wolframite-type ScTaO4 by r2SCAN meta-GGA => density 6.89 g/cm³, energy above competing phases -72 meV/atom, cohesive energy 7.35 eV/atom
beta-Na3PS4 by optB86b-vdW => volume 20.9 Å³/atom; vs observed: Na3PS4 (P-421c): volume 21.44 Å³/atom (300 K, diffraction)
SrAlGeH (P3m1) by HSE06 hybrid DFT => formation energy -0.57 eV/atom
ThNF (P-3m1) by r2SCAN+rVV10 => formation energy -3.12 eV/atom
La2GaAlO6 (R-3), temperature: 300, grain: 20 by Boltzmann equation in r2SCAN => mean lattice thermal conductivity at 300 K by the Boltzmann equation in r2SCAN 4.75 W/(m K), lattice thermal conductivity in its worst direction at 300 K by the Boltzmann equation in r2SCAN 4.38 W/(m K), ratio of the best direction's lattice thermal conductivity to the worst's at 300 K by the Boltzmann equation in r2SCAN 1.25, mean width of the phonons, as a share of their frequency, at 300 K by the Boltzmann equation in r2SCAN 2.7 %, share of the lattice thermal conductivity that is tunnelling between modes at 300 K by the Boltzmann equation in r2SCAN 11 %, lattice thermal conductivity in r2SCAN at 300 K in grains of 20 nm 3.2 W/(m K)
A15 Nb3Al by r2SCAN meta-GGA => net magnetic moment 0.00 μB/atom
Co2UO6 (P-31m) by r2SCAN meta-GGA => net magnetic moment 0.00 μB/atom
ThHg3 (P63/mmc) by isotropic Eliashberg theory in PBEsol => superconducting temperature by isotropic Eliashberg theory 0.2 K